First-principles data

RuNiAl2 in P4/mmm, +3.6% uniaxial strain along [001]
functional: PET-OMat-S (machine-learned potential)
V/N: 13.0 Å3/atom

SrCaC2O6 in Pmc2_1
functional: r²SCAN
length of lattice vector a: 5.263 Å
b-axis length: 6.407 Å
c-axis length: 7.341 Å
density ρ: 3.323 g cm⁻³
mean nearest-neighbour (NN) spacing: 1.524 Å
shortest bond length from Sr to its first coordination sphere: 2.565 Å
experiment: a = 5.214, b = 6.43, c = 7.301 Å (diffraction, on the paper's own axes)

Ti2GeSi3 in P2/c, +2% biaxial strain in the (001) plane
functional: r²SCAN
calculated band-gap energy: 0.00 eV

CdAl2SiO6 in P-3m1
functional: HSE06@PBE
calculated band-gap energy: 2.12 eV

HfO2 in P42/nmc
functional: LDA
remark: doubtful
low-frequency dielectric constant: 45.4
experiment: HfO2 (phase not stated): static permittivity = 25 (298 K)

SiGe in Fmmm
functional: PBEsol
remark: without LO-TO splitting
top zone-centre optical mode: 481 cm^-1
experiment: Si0.5Ge0.5 (diamond-type random alloy, Fd-3m): highest zone-centre phonon = 490 cm⁻¹ (film, 300 K, Raman scattering)

zincblende iron mononitride, at 3 GPa
functional: PBEsol
remark: doubtful
electronic density of states near the Fermi level (within about 0.2 eV): 0.675 states/eV per atom
average electron speed at the Fermi level: 3.578 10⁵ m/s

CsGaS2-mC16
functional: RPBE
V/N: 36.4 Å3/atom
experiment: volume = 30.83 Å³/atom (diffraction)